DFT results

HSEsol gives In2AlY6Mg3 (space group Immm) a near-Fermi-level density of states (DOS, window half-width ≈ 0.4 eV) of 0.480 states/eV per atom and an excess enthalpy over a mechanical mixture of Fm-3m MgY2Al and Fm-3m MgY2In of -1.589 meV atom⁻¹.

HSE gives In2Ag2SeS3 (space group C2) a lattice constant a of 12.92 Å, a b of 5.943 Å, a cell length c of 6.007 Å, a density of 5.028 g/cm3, a mean NN distance of 2.516 Å and a conventional unit cell angle β of 117.3 °.

DFT-LDA predicts that Ga2In3As5 (space group R3m) (+3% (0001) biaxial strain) has a total energy per atom referenced to zero strain of 17.60 meV atom⁻¹ and an average in-plane normal stress (+ tensile, − compressive) of 3.533 GPa.

DFT-LDA predicts that PbLiSb (space group F-43m) has an enthalpy of formation of -0.2 eV per atom.

r2SCAN+D3(BJ) gives SiSbH (space group R3m) a density of 3.639 g/cm3, a mean NN distance of 1.853 Å, a lattice constant a of 3.998 Å and a mean distance d_avg of the 3 nearest atoms from the Sb site of 2.587 Å.

mBEEF predicts that MoKCs2F6 (space group Fm-3m) has a net magnetization of 0.3 μ_B/atom.

HSE gives Ga4YSr (space group I-4m2) a bulk modulus K of 62 GPa.

vdW-DF3-opt2 predicts that Ti3HfGe2 (space group I4mm) has a near-Fermi-level density of states (DOS, window half-width ≈ 0.2 eV) of 0.935 states/eV per atom.

LDA+SOC gives RuBaF6 (space group R-3m) a largest local spin magnetic moment μ_spin of 1.479 Bohr magnetons and a magnitude of the largest atomic orbital magnetic moment of 0.253 Bohr magnetons.

HSE06+D3(BJ) gives TaHf2S2Se4 (space group P3m1) a calculated band-gap energy of 0.0 eV.

PET-OMat-S (machine-learned potential) gives HgCuZr2 (space group P4/mmm) an arithmetic mean of the Voigt and Reuss shear moduli of 24.84 GPa, a Hill-averaged Young's modulus of 69.10 GPa, a second-order elastic constant C11 of 113.3 GPa, a second-order elastic constant C12 of 97.67 GPa, a second-order elastic constant C13 of 99.77 GPa and a second-order elastic constant C33 of 135.2 GPa.

GGA-PBEsol gives HgMgSi2P4 (space group I-4) a mean long-wavelength refractive index of 3.347.

HISS predicts that Lu4C3 (space group I-43d) has a m_e* of 0.25 m₀.

r²SCAN predicts that Al3Ga4Ba (space group P4/mmm) has a bulk resistivity at room temperature of 16 μΩ cm.

DD-r2SCANH gives BaZnO2 (space group Cmcm) (-1% biaxial strain in the (010) plane) a calculated minimum direct energy gap of 4.966 eV.

SevenNet-0 (machine-learned potential) predicts that MgGa2 (space group R-3m) (remark: without LO-TO splitting) has a maximum zone-center phonon frequency (no LO-TO splitting) of 222 cm^-1.

r²SCAN predicts that InCuSTe (space group I212121) has a θ_D^el of 233.0 K.

HSE predicts that Ba3Be3AsP2H3 (space group R3) has a calculated band-gap energy of 2.1 eV.

r²SCAN predicts that high-pressure clinoenstatite (MgSiO3) (space group C2/c) (at 8 GPa) (remark: without LO-TO splitting) has a maximum zone-center phonon frequency (no LO-TO splitting) of 1110 cm^-1. Measurements on MgSiO3 (R-3) at ambient pressure find a highest zone-centre phonon of 802 cm⁻¹ (powder, 293 K, Raman spectroscopy).

r2SCAN+SOC predicts that Sc4BiSb3Te4 (space group I4mm) has a near-Fermi-level density of states (DOS, window half-width ≈ 0.4 eV) of 0.480 states/eV per atom.

r²SCAN predicts that Pb2NiZnY (space group I-4m2) has a softest optical mode frequency at q = 0 (negative if unstable) of -63.84 cm^-1.

SOGGA predicts that Ga3AlSb4 (space group Amm2) (+2.4% uniaxial strain along [001], other dimensions held) has a total energy per atom referenced to zero strain of 3.948 meV atom⁻¹ and a uniaxial stress σ (positive in tension) of 1.939 GPa.

MS-PBEl predicts that ZrCu2P2 (space group P-3m1) (+4.5% uniaxial deformation along [0001]) has a near-Fermi-level density of states (DOS, window half-width ≈ 0.2 eV) of 0.160 states/eV per atom, a total energy per atom referenced to zero strain of 15.50 meV atom⁻¹ and a uniaxial stress σ (positive in tension) of 7.958 GPa.

PBEsol+SOC gives InCoBa2 (space group R3m) a near-Fermi-level density of states (DOS, window half-width ≈ 0.2 eV) of 1.259 states/eV per atom.

HSE gives Cd2Ni3Si (space group R-3m) a softest optical mode frequency at q = 0 (negative if unstable) of 111.7 cm^-1.

GGA-PBEsol predicts that PtCs2Cl2Br2 (space group Pmm2) (-3% (001) biaxial strain, out-of-plane dimension fixed) has a calculated minimum direct energy gap of 1.823 eV.

HSE predicts that Ga2In2AsP2Sb (space group P2) has a calculated minimum direct energy gap of 0.612 eV.

GFN1-xTB (tight binding) predicts that AlGa2BAs4 (space group P3m1) has an arithmetic mean of the Voigt and Reuss shear moduli of 32.22 GPa, a Hill-averaged Young's modulus of 84.63 GPa, a second-order elastic constant C11 of 121.2 GPa, a second-order elastic constant C12 of 58.50 GPa, a second-order elastic constant C13 of 39.86 GPa and a second-order elastic constant C33 of 161.9 GPa.

r2SCAN+SOC gives PtMgPb3Te5 (space group R3m) an enthalpy of formation of -0.4 eV per atom.

DFT-LDA gives In6BiSb2Te2Se (space group C2/m) (remark: doubtful: it includes the strain energy of another functional's geometry) an excess enthalpy over a mechanical mixture of C2/m In6Sb3Te2Se and C2/m In6Bi3Te2Se of -0.452 meV atom⁻¹.

r²SCAN predicts that ScAcSeO6 (space group P312) has a static ε_r of 15.

GGA-PBEsol predicts that Li2SiS3 (space group Cc) has an arithmetic mean of the Voigt and Reuss shear moduli of 15.91 GPa, a Hill-averaged Young's modulus of 41.81 GPa, a highest Γ-point phonon frequency of the simulation cell of 586.5 cm^-1, a ν (Hill average) of 0.314, a longitudinal wave velocity of the polycrystalline aggregate of 5.419 km s⁻¹ and a S-wave velocity of the polycrystalline material of 2.821 km s⁻¹.